Crystal & Space group & System & Theory & Remark & Result & lab value \\
\hline
SrPbTi2O6 & P4/mmm & -2.4% biaxial strain in the (001) plane & RPBE & doubtful & average electron effective mass 0.66 m₀ & - \\
NbCo & Pm-3m & - & PET-OMat-S (machine-learned potential) & - & ω$_{max}$(Γ) of the simulation cell 198.5 cm⁻¹ & - \\
cubic Sb$_2$Te$_3$Y$_4$ & P$\bar{4}$3m, No. 215 & P = 4 GPa & PBE0 & - & computed bandgap energy 0.00 eV & - \\
H2O & P42nm & - & PBE+D3(BJ) & - & volumetric mass density 1.578 g/cc; average nearest-neighbor distance ⟨d$_{NN}$⟩ 0.999 Å; cell parameter a 3.419 Å; c-axis length 3.243 Å; shortest H nearest-neighbor distance 0.999 Å & H2O (ice Ih (hexagonal), P63/mmc): density 0.92 g/cm³ \\
ZnSiO3 & R32 & +2% biaxial strain in the (0001) plane, other dimensions held & HSE06@PBE & - & computed bandgap energy 4.83 eV & - \\
defect chalcopyrite Al$_2$CdTe$_4$ & - & under biaxial strain of +3% in the (001) plane, other dimensions fixed & DFT (LDA) & - & average electron effective mass 0.16 m₀ & - \\
AsBrTa & - & 2D form & DFT-PBE & doubtful & work function φ 3.91 eV & - \\
cubic BN & - & P = 4.5 GPa & DFT-PBEsol & - & cell volume per atom 5.8 Å³ per atom & BN (F-43m) at ambient pressure: volume 5.91 Å³/atom (diffraction) \\